DFT results

- Mg1 N2 Zr1 in I41/amd, -3% biaxial strain in the (001) plane: revM11 calculated electronic band gap 6.89 eV
- In5 N1 P4 in R3m: HISS calculated electronic band gap 0.29 eV
- ZrSnO4 in I-4m2, +0.8% biaxial strain in the (001) plane: HSE calculated electronic band gap 4.85 eV
- Cu3Au-type Pd3Sn, -0.75% biaxial strain in the (111) plane: LDA calculated electronic band gap 0.00 eV
- Cd1 Mg1 S1 Se2 Zn1 in Cc, +1.5% uniaxial strain along [010], other dimensions held: GGA-PBEsol calculated electronic band gap 1.46 eV
- Ge1 Mg1 N2 in R3m: HSE calculated electronic band gap 1.47 eV; vs experimental value: Ge1 Mg1 N2 (Pna21): band gap 4.28 eV (film, optical transmittance)
- Au2 S1 Se3 Si1 Sr1 in P1, on the lattice of SrAg2SiSSe3: HSE calculated electronic band gap 0.53 eV
- InAl2N3 in Imm2, +2.4% biaxial strain in the (001) plane: HSE calculated electronic band gap 2.97 eV
- ordered InAs0.25P0.75 in Pm-3m, -2% uniaxial strain along [110]: LDA calculated electronic band gap 0.00 eV
- Cs1 K1 Mg1 Se2 in I-4m2: LDA calculated electronic band gap 1.46 eV
- Fe6SnPb5 in Imm2: GGA-PBEsol calculated electronic band gap 0.00 eV
- Cu1 Mg1 in P4/mmm, on the lattice of MgNi: r²SCAN calculated electronic band gap 0.00 eV
- MnFeB2 in Imm2: HISS calculated electronic band gap 0.00 eV
- As2 Cd1 Sn2 in R-3m, +1.5% shear strain between [11-20] and [1-100]: HSE calculated electronic band gap 0.00 eV
- Hf1 Nb5 in C2/m, -1.5% uniaxial strain along [100]: r²SCAN+SOC calculated electronic band gap 0.00 eV
- Hf1 In1 Ru2 in Fm-3m: HISS calculated electronic band gap 0.00 eV
- Ga1 In3 N7 Sc3 in R3m, +1% biaxial strain in the (0001) plane: r²SCAN calculated electronic band gap 1.09 eV
- MgCdZn2S4 in Cm, +2.4% biaxial strain in the (001) plane: HISS calculated electronic band gap 3.47 eV
- α-NiS in P63/mmc: GGA-PBEsol calculated electronic band gap 0.00 eV; vs experimental value: band gap 0.15 eV (hexagonal NiAs-type, low-temperature phase, single crystal, optical reflectivity)
- ordered Mg0.6Zn0.4S in R3m, on the lattice of Cd3Zn2S5: PBEsol+D3(BJ) calculated electronic band gap 2.07 eV
- Ba2YAu5S6 in C2/m, on the lattice of Ba2YAg5S6: DD-r²SCANH calculated electronic band gap 1.52 eV
- Al1 Cu1 In4 S8 in P-42m, on the lattice of CuIn4AlSe8: r²SCAN+D3(BJ)-ATM calculated electronic band gap 0.59 eV
- Ge2 Pd1 Ru1 in P4/mmm: HSE calculated electronic band gap 0.00 eV
- ScCu2GaO4 in P-3m1, +0.75% biaxial strain in the (0001) plane: HSE calculated electronic band gap 2.43 eV
- InAl2PAs2 in Imm2, at 2 GPa: MS1 calculated electronic band gap 1.93 eV
- Ba1 Ga4 In4 Sr3 in Pm: GGA-PBEsol calculated electronic band gap 0.00 eV
- As1 Ga4 N1 P2 in P-4m2: SCAN0 calculated electronic band gap 1.87 eV
- Li2GeSe2Te in Imm2: HSE calculated electronic band gap 1.82 eV
- Ge2 Mo1 Ti1 in Imm2: GGA-PBEsol calculated electronic band gap 0.00 eV
- Fe6 Ge1 Tl1 in P4/mmm: AM05 calculated electronic band gap 0.00 eV
- In1 Mg2 Rh3 in Cmmm: HSE calculated electronic band gap 0.00 eV
- C6 Nb1 Ta5 in P-3m1: vdW-DF-cx calculated electronic band gap 0.00 eV